With DFT (r2SCAN), we obtain for a (0001)-oriented surface of Co3PtCu2 (#164) a r²SCAN adsorption energy of C of 3.68 eV, a CH3 adsorption energy using the regularized-restored SCAN (r²SCAN) functional of 0.65 eV and an atomic carbon adsorption energy minus CH3 adsorption energy from the r²SCAN meta-GGA of 3.03 eV. With the study of a defect (r2SCAN, against HSE06's band edges), we obtain for La on Ca's site in CaPdO3 (Pnma) a mid-gap defect formation energy in the most favourable chemical-potential limit of -0.77 eV. With DFT (r2SCAN), we obtain for Mg3BN3 (#123) a volume of 10.7 Å^3/atom. Experimentally, Mg3BN3 (P63/mmc) has a volume of 12.46 Å³/atom (diffraction). With DFT (r2SCAN), we obtain for NaLaTi2O6 (#63) a shear modulus of 111 GPa and an elastic modulus of 278 GPa. With G0W0@r2SCAN, we obtain for LiVMoO6 (#10) a calculated Eg^QP (G₀W₀) of 4.20 eV. With the study of adsorption in HSE06+D4 (starting from r2SCAN's structures), we obtain for the (11-20) surface of ZnBeTe2 (R3m) (slab: large) a HSE06-D4 adsorption energy of NH3 of -1.70 eV. Calculations on NaGdAg6V8O8F32 (#1) with DFT (r2SCAN) yield a density of 4.51 g/cm³, a formation energy ΔEcp relative to the most competing phases of 24 meV per atom and a cohesive energy per atom of 4.66 eV per atom. With r2SCAN+rVV10, we obtain for Y8SiTe7Br2 (#2) a volume of 30.3 Å^3/atom. With r2SCANh, we obtain for Y11Al23Ge2N36 (P1) a calculated electronic band gap Eg with SOC included of 2.13 eV, a density of 4.21 g/cm³ and a formation energy ΔEcp relative to the most competing phases of 117 meV per atom. Calculations on Th2Te3 (#139) with rev-vdW-DF2 yield a density of 9.36 g/cm³, a formation energy ΔEcp relative to the most competing phases of 104 meV per atom and a Fermi-level density of states of 0.84 per eV per atom. With DFT (r2SCAN), we obtain for Li48AgO22N (#6) (without spin polarization) an enthalpy of formation of -1.71 eV per atom. With DFT (r2SCAN), we obtain for Pt3Si7 (#229) an enthalpy of formation of -0.12 eV per atom. Calculations on α-MnS (#225) with r2SCAN, quasi-harmonic to first order yield a mean linear thermal expansion coefficient at 300 K from r2SCAN of 14.6 ×10⁻⁶ K⁻¹, a linear thermal expansivity α averaged from 300 K to 1000 K using the r2SCAN meta-GGA of 15.3 ×10⁻⁶ K⁻¹, an average Grüneisen parameter at 300 K (r2SCAN) of 1.61 and a r2SCAN thermal pressure coefficient at 300 K of 3.59 MPa/K. Calculations on a (0001)-oriented surface of MoAuB2 (#156) with DFT (r2SCAN) yield a γ_surf of 1.36 J m-2. Calculations on TaNF2 (#194) with r2SCAN+rVV10 yield an enthalpy of formation of -2.31 eV per atom. Calculations on Hf3WOs2N (#227) with DFT (r2SCAN) yield a density of 16.62 g/cm³, a cohesive energy per atom of 7.81 eV per atom and a Fermi-level density of states of 0.405 per eV per atom. Calculations on Cr8V3O18 (#1) with hybrid DFT (HSE06) yield a volume of 9.9 Å^3/atom. Calculations on NaCu4S3 (#166) with DFT (r2SCAN) yield a density of 4.87 g/cm³, a formation energy ΔEcp relative to the most competing phases of 9 meV per atom, a cohesive energy per atom of 3.67 eV per atom and a Fermi-level density of states of 0.50 per eV per atom. With DFT (r2SCAN), we obtain for TiInB (#8) a magnetic moment per atom of 0.00 μB/atom. With DFT (r2SCAN), we obtain for the (001) surface of Mg4Cd4Se3S5 (P-4m2) a γ_surf of 0.51 J m-2. With DFT (r2SCAN), we obtain for Ni7Ge3 (#12) a volume of 11.5 Å^3/atom. With DFT (r2SCAN), we obtain for NaCaScGeO5 (#67) a volume of 13.3 Å^3/atom. Calculations on AlTiSbO6 (P42nm) with hybrid DFT (HSE06) yield a calculated minimum direct band gap of 3.36 eV and a calculated electronic band gap Eg with SOC included of 3.36 eV. With DFT (r2SCAN), we obtain for KPtSn (Pnma) a density of 8.00 g/cm³, a formation energy ΔEcp relative to the most competing phases of 77 meV per atom, a cohesive energy per atom of 3.69 eV per atom and a Fermi-level density of states of 0.53 per eV per atom.